Computed values

Task: estimate the Stillinger-Weber (force field) result for Cd₃ZnHgSe₄Te in #8.
Answer: V/N 27.9 Å3/atom

Task: estimate the HSE06 hybrid DFT result for ScTiN in P-6m2.
Answer: V/N 13.8 Å3/atom

Task: estimate the r2SCAN meta-GGA result for BaNiSn₂ in #166.
Answer: V/N 27.1 Å3/atom

Q: What does SevenNet-l3i5 (machine-learned potential) give for Ba2Sn3O8 in C2/m (+0.75% biaxial strain in the (001) plane)?
A: The V/N is 17.0 Å3/atom.

Q: What does r2SCAN meta-GGA give for Hf2Se in P63/mmc?
A: The V/N is 20.9 Å3/atom.

Task: estimate the WC result for PdAuNiSn in #156.
Answer: V/N 17.8 Å3/atom

Task: estimate the DFT (PBEsol) result for Ir₄SbAs₃Te₄ in #8.
Answer: V/N 20.9 Å3/atom

Q: What does BLYP give for Sb2Se5 in Fdd2 (remark: doubtful: it relaxed to a cell whose proportions differ from the given one's by over 8%)?
A: The V/N is 43.7 Å3/atom.

Task: estimate the SevenNet-0 (machine-learned potential) result for Co₂Cd₂Ge in #164.
Answer: V/N 16.4 Å3/atom

Q: What does PET-OMAD-S (machine-learned potential) give for Ta3TiC2Sn2 in P3m1?
A: The V/N is 15.1 Å3/atom.

Q: What does HSE06 hybrid DFT give for LiNiAl2 in Fm-3m?
A: The V/N is 12.4 Å3/atom.

Task: estimate the SevenNet-0 (machine-learned potential) result for TmZn₂ in #74.
Answer: V/N 19.5 Å3/atom
Experiment gives TmZn2 (Imma) a volume of 19.50 Å³/atom (diffraction).